First-principles data

iron diantimonide (FeSb2) (space group Pnnm)
functional: HSE06 hybrid DFT
computed band gap: 0.8 eV
experiment: band gap 0.03 eV (single crystal, thermally activated resistivity)

Al2GaLa2Ge (space group P-6m2), biaxial ε∥ = +0.5%, (0001) plane
functional: r2SCAN meta-GGA
computed band gap: 0.0 eV

Ba2OS (space group R-3m)
functional: optB88-vdW
computed band gap: 2.1 eV

SnRbP (space group P3m1)
functional: HSE06 hybrid DFT
computed band gap: 1.2 eV

ordered RbSbS0.5Te1.5 (space group P1)
functional: HSE06 hybrid DFT
computed band gap: 1.8 eV

ditungsten nitride (W2N) (space group Pnnm), lattice fixed to that of Nb2N
functional: HISS+SOC
computed band gap: 0.0 eV

hafnia (HfO2) (space group Pmn21), under +2.25% shear between [100] and [010]
functional: r2SCAN meta-GGA
computed band gap: 4.3 eV
experiment: unstrained HfO2 (amorphous): band gap 5.7 eV (electron energy loss spectroscopy)

Ag3InAu4Sr4 (space group P1)
functional: DFT (PBEsol)
computed band gap: 0.0 eV

LaFBr2 (space group P63/mmc)
functional: r2SCAN+D3(BJ)
computed band gap: 4.1 eV

Pt2CdGa2 (space group P-3m1)
functional: HISS
computed band gap: 0.0 eV

rhodium metal (Rh) (space group P63/mmc), biaxial ε∥ = +1%, (0001) plane
functional: HSE03
computed band gap: 0.0 eV
experiment: unstrained Rh (Fm-3m): band gap 0 eV (a metal, no gap)

Zr2Hf (space group P6/mmm), biaxial ε∥ = -1.5%, (0001) plane
functional: HSE03
computed band gap: 0.0 eV
experiment: unstrained Zr2Hf (phase not stated): band gap 0 eV (a metal, no gap)

Nb4C3N (space group Cmmm), lattice fixed to that of Hf4C3N
functional: r2SCAN+SOC
computed band gap: 0.0 eV

VGaF6 (space group R-3), +1.5% biaxial strain in the (0001) plane
functional: DFT (PBEsol)
remark: doubtful: the gap is so narrow that the bands may be crossed or inverted
computed band gap: 0.1 eV

MgLi2GeSe4 (space group I-4)
functional: HSE06 hybrid DFT
computed band gap: 3.1 eV

AgCoHf4 (space group P4/mmm)
functional: HSE06 hybrid DFT
computed band gap: 0.0 eV

CaSr2BN3 (space group P4/mmm)
functional: HSE06 hybrid DFT
computed band gap: 1.7 eV

AlNa2H5 (space group P4/mmm)
functional: GW (G0W0@r2SCAN)
computed band gap: 4.6 eV

herzenbergite (tin(II) sulfide), biaxially strained by +2% in the (100) plane, cell otherwise fixed
functional: AM05
computed band gap: 1.2 eV
experiment: unstrained SnS (orthorhombic, Pnma): band gap 1.11 eV (single crystal, 77 K, indirect, optical absorption)

NdHI2 (space group P63/mmc)
functional: HSE12s
computed band gap: 3.5 eV

HfCdF6 (space group Fm-3m)
functional: DD-RSH-CAM
computed band gap: 12.7 eV

ordered Ba0.5Ca0.5Cu2Si2 (space group Cmmm), lattice fixed to that of BaCaAu4Si4
functional: DFT (PBEsol)
computed band gap: 0.0 eV

NiIrW6 (space group Pm-3), lattice fixed to that of Nb6IrNi
functional: DFT-LDA
computed band gap: 0.0 eV

SnCu3 (space group P63/mmc), biaxial ε∥ = +3%, (11-20) plane
functional: HSE06 hybrid DFT
computed band gap: 0.0 eV
experiment: unstrained SnCu3 (Cmcm): band gap 0 eV (metallic, no gap)